| Compound | Space group | System | Functional | Remark | Result | measured |
|---|---|---|---|---|---|---|
| EuScAl8 | C2/m | uniaxial strain ε = -0.75% along [010] | DFT (LDA) | - | density of states within about 0.2 eV of the Fermi energy 0.530 states/eV per atom; spin polarization near E_F 15.20 %; largest single-site spin moment (m_max) 6.514 Bohr magnetons; energy relative to the unstrained structure 0.165 meV/atom; axial stress under uniaxial loading (tensile positive) -0.359 GPa | - |
| HfTa2CN2 | P-3m1 | - | DFT (PBEsol) | - | density of states within about 0.2 eV of the Fermi energy 0.346 states/eV per atom | - |
| InAl2GaPAs3 | Pm | - | GW (G0W0 from PBE) | - | calculated E_g^dir 1.849 eV | - |
| PtPdNi2Ge4 | Pm | -1% biaxial strain in the (001) plane | DFT (PBEsol) | - | density of states within about 0.2 eV of the Fermi energy 0.290 states/eV per atom; energy relative to the unstrained structure 2.241 meV/atom; avg. in-plane stress (+ = tension) -2.355 GPa | - |
| Ti2Sn2S7Se | P3m1 | uniaxial strain ε = +0.8% along [1-100] | PBE+D3(BJ) | doubtful: the cells may differ in a second way, such as a distortion that only some of them made, so their differences needn't come from the stated change | mean nearest-neighbor separation 2.504 angstrom; distance from titanium to the closest atom in its first coordination shell 2.410 angstrom; first-shell Ti bond distance (max.) 2.601 angstrom | - |
| B2NAs | P-6m2 | - | DFT (LDA) | - | formation energy per atom 0.55 eV atom⁻¹ | - |
| W2Mo2Se7Te | Pm | +0.75% isotropic strain within the (100) plane | HSE06@PBE | - | calculated E_g^dir 1.685 eV | - |
| 2H-SiC | P63mc | - | PBE+D3(BJ) | without LO-TO splitting | highest phonon wavenumber at q = 0 (without LO–TO splitting) 843 cm⁻¹ | SiC (3C (zinc blende), F-43m): highest zone-centre phonon 797.5 cm⁻¹ (292 K, FTIR reflectance) |